MACE-MPA-0 (machine-learned potential) run on IrTi4 [I4/m] finished: lowest optical phonon at the zone centre (negative if imaginary) = 119.6 cm⁻¹
HSE06 run on Y3SbBi2 [P-3m1] finished: formation energy = -1.24 eV/atom
HSE06 run on TlAgTe [Cmcm] (remark: doubtful: it includes the strain energy of another functional's geometry) finished: energy relative to the Pnma structure = 9.94 meV/atom
PBEsol run on Pb2Mg2S3Se [Pmm2] finished: mean electron effective mass = 0.46 m_e
PBEsol run on HfSc2O5 [Cmcm] finished: static dielectric constant = 13.5
PET-OMat-S (machine-learned potential) run on Ga2In2N3Sb [R3m], at 8 gigapascals finished: volume = 16.5 Å³/atom
r2SCAN run on chalcopyrite AlAgS2 [I-42d], at 0.5 gigapascals (remark: without LO-TO splitting) finished: highest zone-center phonon frequency = 445 cm-1
r2SCAN run on TaAlCaSrO6 [F-43m] (remark: doubtful) finished: hole mass (harmonic mean over directions) = 1.151 m_e
AM05 run on Zr2N2Se [P63/mmc], +1% biaxial strain in the (0001) plane finished: energy relative to the unstrained cell = 2.854 meV/atom, mean in-plane stress, positive in tension = 3.154 GPa
WC run on Hf2PdSi2 [Immm] finished: density of states within about 0.2 eV of the Fermi level = 0.544 states/eV per atom
r2SCAN+rVV10 run on GeSb2Te4 [R3m], +3% uniaxial strain along [11-20], other dimensions held (remark: without LO-TO splitting) finished: highest zone-center phonon frequency = 180 cm-1; vs lab value: GeSb2Te4 (alloy, R-3m): highest zone-centre phonon = 172.5 cm⁻¹ (film, Raman scattering at 633 nm)
TM run on Rb2K2BeP2 [R-3m] finished: volume = 33.2 Å³/atom
r2SCAN run on ordered BaSe0.25Te0.75 [Cmmm], ε_biax = -0.8% in the (001) plane (remark: without LO-TO splitting) finished: highest zone-center phonon frequency = 123 cm-1
PBEsol+DMFT run on FeAgO2 [I-42d] finished: largest lasting moment of a d shell in the paramagnet = 4.654 μB, largest instantaneous moment of a d shell = 4.686 μB
r2SCAN run on wurtzite BeS, at 4 gigapascals finished: change in volume = -3.774 %
TPSS run on Al5Pt4Rh [P4/m] (remark: doubtful) finished: density of states within about 0.2 eV of the Fermi level = 0.321 states/eV per atom
r2SCAN run on TaTiV2N4 [Pmm2] finished: density = 8.517 g/cm³, mean distance to the nearest neighbour = 2.103 Å, lattice constant a = 2.835 Å, lattice constant b = 5.427 Å, lattice constant c = 4.901 Å, mean distance from the Ti site to its 6 nearest neighbours = 2.117 Å
LDA run on Al3IrNiPt [P4mm] finished: density of states within about 0.4 eV of the Fermi level = 0.336 states/eV per atom
HSE06 run on ordered In0.4Al0.6P0.4As0.6 [R3m] finished: calculated smallest direct gap = 1.666 eV
optB86b-vdW run on RuNiAgAl2 [I4mm], +0.75% biaxial strain in the (001) plane finished: volume = 13.8 Å³/atom
r2SCAN run on YEu4Ba [P4/mmm], lattice fixed to that of BaEu4Ca finished: lowest optical phonon at the zone centre (negative if imaginary) = 28.65 cm⁻¹
HSE06 run on Na2K2OSe [P4mm], ε_biax = -0.8% in the (100) plane finished: calculated band gap = 2.85 eV
r2SCAN+SOC run on YZrCu2Al2 [P-6m2] finished: formation energy = -0.45 eV/atom
r2SCAN run on Ru4GeSi3 [R3], at 4 GPa (remark: without LO-TO splitting) finished: highest zone-center phonon frequency = 445 cm-1